Computed values

scheelite-type lithium scandium tetrafluoride, start: r²SCAN
functional: GW (G0W0 from r2SCAN)
theoretical energy band gap: 11.2 eV

TlPbTe2Cl2 (P4mm)
functional: optB86b-vdW
net spin moment: 0.0 μB/atom

ScNi2Cu2 (I4/mmm)
functional: r²SCAN
heat of formation: -0.1 eV per atom

Na2TiO3 (C2/c)
functional: r2SCAN+rVV10
mean atomic volume: 11 Å3/atom

gallium(III) sulfide (R3m)
functional: HSE
theoretical energy band gap: 2.6 eV
experimental value: Ga2S3 (α): optical gap = 3.42 eV (77 K)

ScTeCl (Cmcm)
functional: r²SCAN
electron effective mass for density of states calculations: 1.64 mₑ
smallest principal value of the conduction-band effective mass tensor: 0.54 mₑ
effective electron mass mn* in the direction of largest mass: 2.36 mₑ
vertical energy gap from the conduction band edge to the next band up: 0.29 eV
density of states effective mass of holes mdh: 0.61 mₑ
smallest principal effective mass of holes: 0.17 mₑ

LaAgTiO4 (P4/nmm)
functional: r²SCAN
effective mass of electrons: 0.81 mₑ

Ti5AlC3H (R3m)
functional: r²SCAN
ρ_calc: 4.34 g/cm3
decomposition energy (negative if stable): 49 meV/atom
atomisation energy per atom: 6.03 eV per atom
DOS at EF: 0.37 per eV per atom

Tl2SiS3 (P-1)
functional: HSE
theoretical smallest direct band-gap energy Eg,dir: 2.94 eV
experimental value: band gap = 2.6 eV

Ba2SrO2 (Cmcm)
functional: r²SCAN
ρ_calc: 2.99 g/cm3
atomisation energy per atom: 4.51 eV per atom
DOS at EF: 0.492 per eV per atom

SrHgGeSe4 (Ama2)
functional: r2SCAN+rVV10
ρ_calc: 5.78 g/cm3
decomposition energy (negative if stable): -13 meV/atom
atomisation energy per atom: 3.42 eV per atom
experimental value: density = 5.814 g/cm³ (orthorhombic, 153 K, calculated from the unit cell)

CsNiCl3-type cesium cadmium bromide
functional: r2SCAN+rVV10
remark: without LO-TO splitting
ω_max(Γ): 187 1/cm

aluminum diboride (P6/mmm)
functional: GGA-PBEsol
resistivity of a square wire of width 8 nm at 300 K: 12.3 uOhm cm

LiBiTe2 (R-3m), temperature: 300, doping: 20
functional: scattering in proportion to the density of states in r2SCAN with spin-orbit coupling
S (n-type, 10²⁰ cm⁻³, 300 K, τ ∝ 1/DOS): -11 μV K⁻¹
thermopower at p = 10²⁰ cm⁻³ and T = 300 K with a scattering rate proportional to the density of states: 93 μV K⁻¹

half-Heusler ZrPdSn
functional: r²SCAN
effective mass of electrons: 0.58 mₑ

ZrRh (Cmcm)
functional: r²SCAN
mean atomic volume: 18 Å3/atom
experimental value: ZrRh (Pm-3m): volume = 17.89 Å³/atom (diffraction)